First-principles data

| Crystal | Symmetry | Method | Remark | Net moment [μB/atom] | experiment |
|---|---|---|---|---|---|
| BaV6O11 | P6_3/mmc, No. 194 | revPBE | - | 0.56 | - |
| Cu2O(SO4) | C2/m, No. 12 | PBE+D3 | in its own antiferromagnetic order | 0.00 | CuS0.5O2.5 (alloy, C2/m): saturation moment per atom 0.0575 μB (along b, 1.5 K, neutron diffraction) |
| hexagonal Pd2Ge | P-62m, No. 189 | OFR2 | - | 0.00 | - |
| GdMnO3 | Pnma | r²SCAN+U | - | 0.60 | - |